Simulation summary

1. cubic magnesium peroxide, -1.5% biaxial strain in the (001) plane: optB88-vdW ΔE vs. the undeformed cell 4.403 meV/atom, avg. in-plane stress (+ = tension) -4.616 GPa
2. ordered InSbSe₀.₅S₀.₅Te₂ (No. 8): r²SCAN+D3(BJ) calculated band gap E_g 0.29 eV
3. Ti₃SSe₃Te₂ (No. 156): r2SCAN (remark: doubtful: it includes the strain energy of another functional's geometry) formation enthalpy -1.18 eV atom⁻¹
4. ordered Cd₀.₇₅Zn₀.₂₅O (No. 6): HSE06 calculated band gap E_g 1.29 eV [measured: Cd0.75Zn0.25O (alloy, Fm-3m): optical gap 2.8 eV]
5. BiSbO₃ (No. 33): r²SCAN+D3(BJ) relative permittivity ε_r (electronic contribution, averaged over directions) 4.937, mean long-wavelength refractive index 2.222
6. B3As2N (P3m1): HSE06 calculated minimum direct band gap 0.315 eV
7. In₂Al₄P₅Sb (No. 156): PET-OMAD-S (machine-learned potential) formation enthalpy -0.34 eV atom⁻¹
8. MnFe₂Co₃ (No. 123): MEAM (force field) average volume per atom 11.6 Å³ per atom
9. Ta3GeC (Cmcm): r²SCAN+SOC (remark: doubtful: it includes the strain energy of another functional's geometry) formation enthalpy -0.60 eV atom⁻¹
10. Ba₂CN₂I₂ (No. 12): r2SCAN calculated minimum direct band gap 4.169 eV
11. AuCu (Pmmn): PBEsol density of electronic states g(E) within roughly 0.2 eV on either side of the Fermi level 0.271 states/eV per atom, average v_F 10.12 10⁵ m/s, G_VRH 30.73 GPa, Hill-averaged Young's modulus 86.78 GPa, ν_H 0.412, longitudinal sound velocity v_l (polycrystalline) 3.687 km s⁻¹ [measured: AuCu (fcc, Fm-3m): Young's modulus 102.97 GPa (polycrystal)]
12. Rb₂HfCl₄Br₂ (No. 87): r2SCAN (remark: doubtful) average electron effective mass 1.90 m_0